Simulation summary

Compound, Space group, System, Theory, Remark, Result, experiment
berthierite (FeSb₂S₄), "Pnma, no. 62", -, optB86b-vdW, -, spin moment of Fe 0.00 μB, -
DyNiSb, F-43m, on the r2SCAN structure, PBE0, 4f levels left out, computed band gap 1.04 eV, band gap = 0.13 eV (quoted experiment)
LaRhO3, Pnma, -, r²SCAN0, -, computed band gap 3.22 eV, band gap = 1.6 eV
thorium oxide selenide, "P4/nmm, no. 129", -, hybrid DFT (HSE06), -, lattice constant a 4.016 Å; lattice constant c 7.052 Å, "a = 4.038, c = 7.03 Å (PbFCl type)"
molybdenum hemicarbide, "Pbcn, no. 60", -, DFT (r2SCAN), -, cohesive energy 6.42 eV per atom, "Mo2C (β, hexagonal, P63/mmc): cohesive energy = 7.18 eV per atom (atomization energy from thermochemical data at 298 K)"
dicalcium cuprate, "Immm, no. 71", -, revPBE, -, spin moment of Cu 0.28 μB, "ordered moment = 0.09 μB (quasi one-dimensional corner-sharing Cu-O chain structure, single crystal, for Cu, zero-field muon spin relaxation)"
ilmenite-type nickel titanium oxide, -, -, BLYP, "of the electrons alone, at long wavelengths", refractive index 2.82; birefringence 0.161, -
AlB2-type manganese diboride, "P6/mmm, no. 191", -, "PET-OMat (a learned potential that was trained on PBE), at its own relaxed structure and not DFT's", -, formation energy -0.26 eV/atom, formation enthalpy = -94.14 kJ/mol (298 K)
Bi2Ge3O9, P63/m, -, r²SCAN+rVV10, -, elastic constant C33 88.2 GPa; elastic constant C44 31.2 GPa; elastic constant C66 48.9 GPa, -
dimagnesium silicide, "Fm-3m, no. 225", -, BLYP, -, bulk modulus 50 GPa, bulk modulus = 57 GPa
Bi₁₂GeO₂₀, "I23, no. 197", -, DFT (PBEsol), -, volume 15.7 Å³/atom, volume = 15.82 Å³/atom (diffraction)
gallium bromide, "P2₁/c, no. 14", -, MS2, -, computed least direct gap 3.91 eV, -
triniobium octabromide, "R-3m, no. 166", -, revPBE, it relaxed far from the starting structure, lattice constant a 7.239 Å; lattice constant c 53.132 Å, "a = 7.08, c = 38.975 Å (β)"
praseodymium scandium oxide, "Pnma, no. 62", -, HSE06+D3, -, lattice constant a 5.755 Å; lattice constant b 7.966 Å; lattice constant c 5.563 Å, "a = 5.78, b = 8.024, c = 5.607 Å (orthorhombic perovskite, Pnma setting, powder X-ray diffraction, on the paper's own axes)"
rutile germanium oxide, -, -, DFT (r2SCAN), -, bulk modulus 250 GPa, "bulk modulus = 258 GPa (rutile, K' fixed at 7)"
BT4, "Pmmn, no. 59", -, PBE+D3, -, formation energy -3.11 eV/atom, -